Crystal & Symmetry & Case & measured & Theory & Computed band gap [eV] \\
\hline
intermetallic NaMg$_4$Sc & F-43m, no. 216 & -1.2% uniaxial strain along [111] & - & DFT (PBE) & 0.00 \\
ordered Cd$_{0.5}$Mg$_{0.5}$S$_{0.5}$Se$_{0.5}$ & R3m, no. 160 & - & - & HSE06 hybrid DFT & 2.40 \\
BaSrHfSnO$_6$ & Pmmm, no. 47 & - & - & HSE06@PBE & 5.29 \\
anatase TiO2 & I41/amd & +3% biaxial strain in the (001) plane & unstrained TiO2 (anatase, I41/amd): band gap 3.2 eV & r2SCAN meta-GGA & 2.28 \\